{"compound": "W5Rh", "space_group": "No. 123", "system": "keeping the Cr5Rh lattice", "method": "DFT-PBEsol", "DOS near EF (about ±0.2 eV) [states/eV per atom]": 0.616, "VRH shear modulus G [GPa]": 216.9, "aggregate Young's modulus Y (VRH) [GPa]": 600.2, "second-order elastic constant C11 [GPa]": 1079, "second-order elastic constant C12 [GPa]": 727.1, "second-order elastic constant C13 [GPa]": 796.4}
{"compound": "Mg3TeSe2", "space_group": "No. 71", "system": "ε_biax = +2% in the (010) plane", "method": "DFT-HSE06", "calculated electronic band gap [eV]": 1.45}
{"compound": "Ti4CoGa3", "space_group": "No. 123", "method": "DFT-r2SCAN", "bulk modulus B [GPa]": 138}
{"compound": "AuRuNiSi3", "space_group": "No. 6", "method": "HISS", "DOS near EF (about ±0.4 eV) [states/eV per atom]": 0.233}
{"compound": "Mo2NiCo", "space_group": "P4/mmm", "system": "on the lattice of Mo2RhCo", "method": "MACE-MPA-0 (machine-learned potential)", "bulk modulus B [GPa]": 170}
{"compound": "Mn4Pt4Ni", "space_group": "No. 139", "method": "HSE12s", "remark": "not the ground state", "net magnetization [μ_B/atom]": 2.11}
{"compound": "ZrNb2Mn", "space_group": "No. 123", "method": "WC", "DOS near EF (about ±0.2 eV) [states/eV per atom]": 0.980, "mean Fermi velocity ⟨vF⟩ [10⁵ m/s]": 3.439}
{"compound": "C8H4N2", "space_group": "No. 14", "method": "r2SCAN+D3(BJ)", "volume per atom [Å^3/atom]": 11.0, "measured": "volume = 11.77 Å³/atom (293 K, diffraction)"}
{"compound": "YbCl2", "space_group": "No. 58", "method": "MACE-MPA-0 (machine-learned potential)", "volume per atom [Å^3/atom]": 27.9, "measured": "YbCl2 (Pbca): volume = 25.61 Å³/atom (diffraction)"}
{"compound": "In3AlN2Sb2", "space_group": "No. 38", "method": "DFT-PBEsol", "enthalpy of formation [eV atom⁻¹]": 0.14}
{"compound": "Li2InScSSe3", "space_group": "No. 1", "system": "keeping the Li2InAlSSe3 lattice", "method": "DFT-r2SCAN", "average electron effective mass [mₑ]": 0.79}
{"compound": "Cr2NiB2", "space_group": "Immm", "method": "DFT-r2SCAN", "lattice parameter along the a axis [Å]": 3.027, "unit-cell edge length b [Å]": 4.349, "lattice parameter c [Å]": 6.584, "mass per unit volume [g/cc]": 7.061, "average nearest-neighbor distance ⟨dNN⟩ [Å]": 1.964}
{"compound": "CsSnSb", "space_group": "P63mc", "method": "vdW-DF-C09", "second-order elastic constant C13 [GPa]": 15.77, "second-order elastic constant C33 [GPa]": 41.00, "second-order elastic constant C44 [GPa]": 17.59, "ν_VRH": 0.264, "longitudinal sound velocity vl (polycrystalline) [km/s]": 2.898, "S-wave velocity of the polycrystalline material [km/s]": 1.641}
{"compound": "V5Cr3", "space_group": "P4/mmm", "system": "+2% uniaxial strain along [110], other dimensions held", "method": "DFT-r2SCAN", "reflectance R at λ = 589 nm [%]": 57.44, "n at 589 nm": 3.977, "Im(ñ) at 589 nm": 3.551, "n at 193 nm": 0.582, "Im(ñ) at 193 nm": 2.272}
{"compound": "MnCo7", "space_group": "No. 225", "system": "pressurized to 6 GPa", "method": "OFR2", "net magnetization [μ_B/atom]": 1.64}
{"compound": "In2Au4SbBi", "space_group": "No. 66", "method": "DFT-PBEsol", "total energy with respect to the Fmmm-ordered phase [meV/atom]": 9.696}
{"compound": "MnNb2Se6", "space_group": "No. 12", "method": "rVV10", "remark": "not the ground state", "enthalpy of formation [eV atom⁻¹]": -0.63}
{"compound": "MgZrTe2", "space_group": "No. 194", "system": "pressurized to 2 GPa", "method": "DFT-r2SCAN", "remark": "doubtful: two programs disagree under PBEsol", "average electron effective mass [mₑ]": 0.62}
{"compound": "Ba4Ga3Pb", "space_group": "No. 25", "system": "keeping the Ba4Ga3Ge lattice", "method": "DFT-r2SCAN", "DOS near EF (about ±0.2 eV) [states/eV per atom]": 0.948}
{"compound": "Mg4Pt2PdAu", "space_group": "No. 166", "method": "DFT-r2SCAN", "mass per unit volume [g/cc]": 10.26, "average nearest-neighbor distance ⟨dNN⟩ [Å]": 2.719, "lattice parameter along the a axis [Å]": 4.489, "lattice parameter c [Å]": 22.00, "average nearest-neighbor distance at the 8-coordinate Au site [Å]": 2.767}
{"compound": "CsCl-type IrAl", "system": "ε_biax = -0.75% in the (111) plane", "method": "DFT-r2SCAN", "volume per atom [Å^3/atom]": 13.3}
{"compound": "Ge3Si4C3", "space_group": "R3m", "system": "+4.5% uniaxial strain along [11-20]", "method": "TPSS", "calculated electronic band gap [eV]": 0.00}
{"compound": "ZrW2MoC4", "space_group": "No. 12", "method": "RPA@r2SCAN", "remark": "doubtful: the cells may differ in a second way, such as a distortion that only some of them made, so their differences needn't come from the stated change", "enthalpy of formation [eV atom⁻¹]": -0.18}
{"compound": "Cu2BiMnSe4", "space_group": "No. 121", "system": "keeping the Cu2InMnSe4 lattice", "method": "DFT-HSE06", "calculated electronic band gap [eV]": 0.00}
{"compound": "MoTaS4", "space_group": "No. 187", "system": "uniaxially strained by -1.5% along [0001]", "method": "rVV10", "DOS near EF (about ±0.2 eV) [states/eV per atom]": 0.411}
{"compound": "BaCu2O2", "space_group": "I41/amd", "system": "+1% uniaxial strain along [001]", "method": "DFT-HSE06", "volume per atom [Å^3/atom]": 16.7, "measured": "unstrained BaCu2O2 (I41/amd): volume = 16.48 Å³/atom (diffraction)"}
{"compound": "LaW2SiGeC", "space_group": "No. 99", "system": "keeping the LaCr2SiGeC lattice", "method": "DFT-r2SCAN", "bulk modulus B [GPa]": 247}
{"compound": "Cs2SiH6", "space_group": "No. 225", "system": "uniaxially strained by -1% along [001]", "method": "DFT-PBEsol", "volume per atom [Å^3/atom]": 16.0}
{"compound": "Sc4GeSe3", "space_group": "No. 13", "method": "DFT-r2SCAN", "volume per atom [Å^3/atom]": 20.7}
{"compound": "Pb2UP2O10", "space_group": "No. 12", "method": "MACE-MPA-0 (machine-learned potential)", "remark": "doubtful: it relaxed to a cell whose proportions differ from the given one's by over 8%", "volume per atom [Å^3/atom]": 17.0, "measured": "Pb2UP2O10 (P-1): volume = 15.35 Å³/atom (diffraction)"}
{"compound": "Sc3PdNi2", "space_group": "No. 123", "method": "DFT-PBEsol", "calculated electronic band gap [eV]": 0.00}
{"compound": "Ga2Al4AsSb5", "space_group": "No. 25", "method": "DFT-r2SCAN", "average electron effective mass [mₑ]": 0.15}